rhombohedral TaCrC2 [R-3m] by SevenNet-0 (machine-learned potential) (remark: without LO-TO splitting) -> highest optical phonon frequency at Γ 659 cm-1
orthorhombic TiZrCa2O6 [Pmm2] by SevenNet-l3i5 (machine-learned potential) (remark: without LO-TO splitting) -> highest optical phonon frequency at Γ 736 cm-1
AgAuGa2O4 [P-6m2] by MACE-MPA-0 (machine-learned potential) (remark: without LO-TO splitting) -> highest optical phonon frequency at Γ 604 cm-1
tin(IV) selenide (SnSe2), sheet by SevenNet-l3i5 (machine-learned potential) (remark: without LO-TO splitting) -> highest optical phonon frequency at Γ 192 cm-1
tetragonal AlGaCo2 [P4/mmm], (100) plane strained biaxially by +1.6%, remaining dimensions unchanged by DFT (PBE) (remark: without LO-TO splitting) -> highest optical phonon frequency at Γ 331 cm-1
Cd2BeS2Se [P3m1] by DFT (PBE) (remark: without LO-TO splitting) -> highest optical phonon frequency at Γ 589 cm-1
hcp iron [P63/mmc], uniaxial [11-20] strain of +3%, laterally clamped by DFT (PBE) (remark: doubtful; without LO-TO splitting) -> highest optical phonon frequency at Γ 312 cm-1
lonsdaleite-type tin, (11-20)-plane biaxial strain: -2% by GFN1-xTB (tight binding) (remark: without LO-TO splitting) -> highest optical phonon frequency at Γ 228 cm-1; vs lab value: unstrained Sn (beta-Sn, body-centred tetragonal, I41/amd): highest zone-centre phonon 125.1 cm⁻¹ (300 K, Raman scattering)
hexagonal-diamond Ge [P63/mmc], +1% uniaxial strain along [11-20] by PET-MAD-S 1.6 (machine-learned potential) (remark: without LO-TO splitting) -> highest optical phonon frequency at Γ 289 cm-1; vs lab value: unstrained Ge (4-layer polytype, P63/mmc): highest zone-centre phonon 299 cm⁻¹ (powder, Raman)
zinc-blende CdTe [F-43m], +1.5% biaxial strain in the (001) plane by DFT-LDA (remark: without LO-TO splitting) -> highest optical phonon frequency at Γ 149 cm-1; vs lab value: unstrained CdTe (F-43m): highest zone-centre phonon 141 cm⁻¹ (Raman scattering)
InGaSe2 [R3m] by PET-OMat-S+D3(BJ) (machine-learned potential) (remark: without LO-TO splitting) -> highest optical phonon frequency at Γ 260 cm-1
rocksalt cesium chloride by rSCAN (remark: without LO-TO splitting) -> highest optical phonon frequency at Γ 101 cm-1; vs lab value: CsCl (Pm-3m): highest zone-centre phonon 101 cm⁻¹ (film, far-infrared transmission)